First-principles data

formula  symmetry  system  functional  remark  result  experiment
SbB₃N₄  Pmm2, no. 25  -  GGA-PBEsol  doubtful: it includes the strain energy of another functional's geometry  E_form -0.03 eV per atom  -
Ga₄As₃Sb  Amm2, no. 38  -  GFN1-xTB (tight binding)  -  frequency of the lowest Γ-point optical mode (negative values denote imaginary frequencies) 27.93 cm-1  -
TaWTe₄  P6̄m2, no. 187  -  GGA-PBEsol  doubtful: it includes the strain energy of another functional's geometry  E_form -0.17 eV per atom  -
PbSiGe₂  P4̄m2, no. 115  strained +3% in shear between [100] and [001]  GGA-PBE  -  DOS near EF (about ±0.2 eV) 0.090 states/eV per atom  -
spinel LiTi2O4  Fd-3m  +0.75% biaxial strain in the (001) plane  AM05  -  DOS near EF (about ±0.4 eV) 0.333 states/eV per atom  -
vanadium monoboride  Fm3̄m, no. 225  -  GGA-PBE  -  total density of states (TDOS) at EF 0.257 states/eV per atom; ⟨vF⟩ 4.367 10⁵ m/s  -
MgCdSn2O6  R3  -2% biaxial strain in the (0001) plane  r²SCAN  -  theoretical band gap 2.37 eV  -
FePtPdNi  Pmmm, no. 47  -  PET-OMat-S (machine-learned potential)  -  volume per atom 13.6 Å^3/atom  -
BaCaO₂  R3̄m, no. 166  -  GGA-PBEsol  doubtful: the cell is unstable against strain in DFT  elastic stiffness coefficient c11 63.18 GPa; elastic stiffness coefficient c12 25.39 GPa; elastic stiffness coefficient c13 30.33 GPa; elastic stiffness coefficient c33 153.4 GPa; elastic stiffness coefficient c44 -45.81 GPa  -
TaNbO₅  Pm, no. 6  -  PET-OMat-S (machine-learned potential)  -  volume per atom 14.3 Å^3/atom  -
TiSnS₃Se  P3m1, no. 156  -1.5% (0001) biaxial strain  PBEsol0  doubtful: the step to a band edge, which was taken from another method's bands, may not hold here  theoretical band gap 0.90 eV  -
GeSi₄  R3m, no. 160  under uniaxial strain of -0.75% in the [112̄0] direction  GGA-PBEsol  -  strain energy Es 0.558 meV/atom; uniaxial stress (+ tensile, − compressive) -1.151 GPa  -
Li₄CaB₂O₆  Pnnm, no. 58  -1.5% (100) biaxial strain  PET-MAD-S 1.6 (machine-learned potential)  -  volume per atom 9.7 Å^3/atom  -
Pb2CdAs2  Cmc21  +1.5% shear strain between [100] and [001]  GGA-PBE  -  average nearest-neighbor distance ⟨dNN⟩ 2.851 Å; shortest Pb–X distance (X in the first shell) 2.982 Å; distance from lead to the furthest atom in its first coordination sphere 3.221 Å  -
Ca₂AlNbO₆  P4/mmm, no. 123  -  GGA-PBE  doubtful  hole conductivity effective mass (directional harmonic mean) 1.216 m_0  -
Pt2Mo-type VNi2  Immm  -  GGA-PBEsol  -  lattice constant a 2.497 Å; unit-cell edge length b 3.518 Å; unit cell dimension c 7.506 Å; mass density 8.478 g/cm3; average nearest-neighbor distance ⟨dNN⟩ 2.487 Å; shortest Ni–X distance (X in the first shell) 2.484 Å  a = 2.559, b = 3.549, c = 7.641 Å (diffraction, on the paper's own axes)